Calculated properties

With PBE, we obtain for neutral Co on the Pt site in CoPtSi4 in R-3m (24-atom supercell, referenced to the pure elements) (remark: doubtful: it includes the strain energy of another functional's geometry) a defect formation enthalpy ΔHf of -0.23 eV.
With PBE, we obtain for the (110) surface of AlSb in F-43m (13.2 Å film) an ionization potential of 4.82 eV. In the lab, it shows an ionisation energy of 5.15 eV (single crystal, (110) face, photoelectric threshold).
Calculations on ordered In0.5Ga0.5Se in P63mc with PBE+D3(BJ) yield an elastic stiffness coefficient c13 of 11.17 GPa, an elastic stiffness coefficient c33 of 38.32 GPa, an elastic stiffness coefficient c44 of 8.98 GPa and a Hill-averaged Poisson ratio of 0.262.
Calculations on Hg4Zn2Se3Te3 in Pm with PBEsol yield a lattice parameter a of 7.550 Å, a unit-cell parameter b of 4.357 Å, a c-axis length of 10.72 Å, a density ρ of 7.313 g/cm³, an average nearest-neighbor distance of 2.605 Å and a conventional-cell β of 90.35 °.
With PBE, we obtain for RhCuAl4 (100) in I422 (8.9 Å thick film) (remark: doubtful: it includes the strain energy of another functional's geometry) a specific surface energy of 1.51 J/m^2.
With CHGNet 0.3.0 (machine-learned potential), we obtain for VCrF6 in R-3 a shear modulus (VRH average) of 21.82 GPa, a modulus of elasticity (Hill average) of 52.44 GPa, a maximum zone-centre phonon frequency ω_max of the modelled cell of 514.6 1/cm, a mixing energy relative to VF3 and CrF3 in the R-3c structure of -12.25 meV/atom, a Hill-averaged Poisson ratio of 0.202 and an aggregate compressional wave velocity VP of 4.121 km/s.
Calculations on LiAlO2 in P4/mmm with PBEsol yield a volume per atom of 7.5 Å^3/atom. Experiment gives LiAlO2 (P41212) a volume of 10.52 Å³/atom (diffraction).
With PBEsol, we obtain for Cu3Sn (0001) in P63/mmc (6.3 Å thick film) (remark: doubtful: the k-mesh, or the interpolation on it, may be too coarse) a WF of 4.69 eV.
With r2SCAN, we obtain for ordered Cd0.5Zn0.5Se (010) in Pmc21 (7.2 Å thick film) an ionization potential of 5.89 eV.
With PBE, we obtain for a neutral Si vacancy defect in Ti3Co3GeSi2 in P31m (supercell size: 27 atoms) a DOS near EF (about ±0.4 eV) of 0.743 states/eV per atom.
With r²SCAN+D3(BJ), we obtain for a two-dimensional (2D) nanosheet of Bi2Te2Se in R-3m (thickness 1 layer) an ionization potential of 5.58 eV.
Calculations on orthorhombic perovskite calcium titanium oxide (001) (8.0 Å thick film) with HSE06 yield a theoretical minimum direct band gap of 3.832 eV. When bulk CaTiO3 (orthorhombic perovskite, Pnma) is measured, the smallest direct gap is 3.5 eV (Gamma-Gamma, approximate).